Simulation summary

TaCo2B4 (space group P42/mmc) by DFT-r2SCAN → bulk modulus 315 GPa
RbUBe4P4 (space group P4/mmm) by DFT-r2SCAN → bulk modulus 64 GPa
CrMnOsAl (space group F-43m) by DFT-r2SCAN → bulk modulus 149 GPa
Rb2PbO3 (space group Cmc21) by r2SCAN+rVV10 → bulk modulus 47 GPa
Mo5O14Cl2 (space group Pc) by r2SCAN+rVV10 → bulk modulus 25 GPa
YAuSb2 (space group P4/nmm) by DFT-r2SCAN → bulk modulus 77 GPa
Ge2(CN2)N2 (space group Pc) by DFT-r2SCAN → bulk modulus 55 GPa
beryllium aluminum oxide (space group Pnma) by DFT-r2SCAN → bulk modulus 236 GPa; vs expt.: bulk modulus = 242 GPa (high-pressure X-ray diffraction)